monoclinic Ni3PtGeSi3 (Pm) by revTPSS -> electronic density of states near the Fermi level (within about 0.4 eV) 0.318 states/eV per atom
orthorhombic MgGeN2, (100) face, 8.3 Å slab by HSE06@PBE -> CBM depth below vacuum 3.29 eV
orthorhombic TaWMoP3 (Amm2), (010) face, 4.9 Å slab by PET-OMat-S (machine-learned potential) -> surface energy per unit area 2.10 J m-2
MgGeTi2O6, two-dimensional (2D) nanosheet by hybrid DFT (HSE06) (remark: doubtful) -> CBM depth below vacuum 3.69 eV
monoclinic ordered Zr0.5Ti0.5Si (P2_1/m) by PET-MAD-S 1.6 (machine-learned potential) -> bulk modulus B0 134 GPa
rhombohedral CrBr3, two-dimensional (2D) nanosheet, 2L by rev-vdW-DF2 -> ionisation energy 6.33 eV
orthorhombic IrCo2Ag (Pmmm), (110) face, 6.4 Å slab by DFT (PBEsol) (remark: doubtful) -> electronic density of states near the Fermi level (within about 0.2 eV) 1.168 states/eV per atom, spin polarization near the Fermi level -48.56 %
ordered CrBr0.5Cl2.5, two-dimensional (2D) nanosheet by DFT (PBE) (remark: doubtful) -> ionisation energy 6.40 eV
tetragonal Sr2Pb3 (P4/mbm), (100) face, 8.4 Å slab by DFT (PBE) -> surface energy per unit area 0.50 J m-2
monoclinic In2AlGaO6 (Pm) by MACE-MPA-0 (machine-learned potential) -> enthalpy of formation -2.14 eV/atom
orthorhombic MgHfTiO5 (Amm2) by DFT (PBE) (remark: doubtful: it includes the strain energy of another functional's geometry) -> enthalpy of formation -3.13 eV/atom
trigonal AlBN2 (P3m1), (11-20) face, 8.6 Å slab by hybrid DFT (HSE06) -> calculated minimum direct energy gap 3.858 eV
orthorhombic CoWP (Pnma), (001) face, 6.7 Å slab by DFT (r2SCAN) -> vacuum work function 4.26 eV
hexagonal MnZnO2 (P-6m2), (11-20) face, 5.3 Å slab by DFT (PBEsol) (remark: not the ground state) -> electronic density of states near the Fermi level (within about 0.2 eV) 0.185 states/eV per atom, spin polarization near the Fermi level 64.63 %, maximum spin magnetic moment on a single atom 4.235 μB
trigonal CdZnSSe (P3m1) by revPBE -> calculated VBM–CBM gap 1.21 eV; vs expt.: Cd0.5Zn0.5S0.5Se0.5 (wurtzite, P63mc): band gap 2.45 eV (film, 300 K, optical transmission)
orthorhombic PtNiSi2 (Pmn2_1), (010) face, 5.4 Å slab by DFT (LDA) -> vacuum work function 5.16 eV
ordered W0.5Mo0.5Te2, As_Te (next to 2 Mo and 1 W) in a sheet, 1 out of 24 by DFT (r2SCAN) -> unit cell dimension a 3.549 Å, cell length b 6.147 Å, vertical height h between the lowest and highest atoms 3.724 Å, average distance from the impurity site to the 3 nearest atoms 2.561 Å, relative change in area per atom -0.763 %
zinc blende CdS (F-43m) by DFT (LDA) -> directional harmonic mean hole mass ⟨1/mh*⟩⁻¹ 0.233 m_0, max. Γ phonon freq. (computed cell) 302.1 1/cm; vs expt.: CdS (P63mc): hole mass 0.81 m_e (300 K)
O3-type NaCrS2, (11-20) face, 8.8 Å slab by DFT (r2SCAN) -> ionisation energy 4.54 eV
antifluorite K2Te, neutral v_K, 24-atom host supercell by DFT (r2SCAN) -> average outward relaxation of the first-neighbor shell around the defect 0.112 Å, greatest distance moved by any host atom 0.124 Å
rhombohedral GeBiSbTe4 (R3m), two-dimensional (2D) nanosheet, thickness 1 layer by vdW-DF (remark: doubtful) -> CBM depth below vacuum 4.63 eV
tetragonal MgC2 (I4/mmm), (001) face, 14.1 Å slab by DFT (r2SCAN) -> average nearest-neighbor distance 1.565 Å, geometric slab thickness excluding atomic radii 12.53 Å, smallest interatomic separation 1.252 Å
BaSr3F8 (C2/m), Sc substituting for Sr (site 1 of 2), 16.7% Sc by DFT (PBE) -> net spin magnetic moment per cell 0.926 μB, maximum spin magnetic moment on a single atom 0.541 μB
body-centered tetragonal Sn (I4/mmm), (110) face, 20.1 Å slab by DFT (PBEsol) -> electronic density of states near the Fermi level (within about 0.2 eV) 0.589 states/eV per atom
A15 Nb3Sn, Bi_Sn, 1 out of 8 by DFT (LDA) (remark: doubtful: it includes the strain energy of another functional's geometry) -> substitution energy E_sub 0.83 eV
orthorhombic Ag3In (Cmmm), Zn_Ag (site 2 of 2), +0.5% (110) epitaxial strain, dopant fraction 1/24 by optB88-vdW (remark: doubtful: it includes the strain energy of another functional's geometry) -> substitution energy E_sub 0.07 eV
orthorhombic Ag2O3 (Fdd2) by PBE+D3 (remark: doubtful: it includes the strain energy of another functional's geometry) -> enthalpy of formation 0.06 eV/atom; vs expt.: formation enthalpy 33.9 kJ/mol (298 K)
ilmenite-type MgSnO3, (0001) face, 18.8 Å slab by HSE06@PBE -> calculated minimum direct energy gap 4.623 eV
rhombohedral GaAlO3 (R3c), Zn_Ga, 1 out of 8 by DFT (PBEsol) -> maximum spin magnetic moment on a single atom 0.108 μB
hexagonal Na3Sb (P6_3/mmc) by hybrid DFT (HSE06) -> calculated VBM–CBM gap 1.08 eV; vs expt.: band gap 1.1 eV (hexagonal, n-type photocathode)
cubic Ni2AgTe4 (Fd-3m) by MACE-MPA-0 (machine-learned potential) -> enthalpy of formation -0.17 eV/atom
rutile MgF2 (P4_2/mnm), O_F, +1.5% (001) epitaxial strain, dopant fraction 1/16 by DFT (PBE) -> substitution energy E_sub 3.87 eV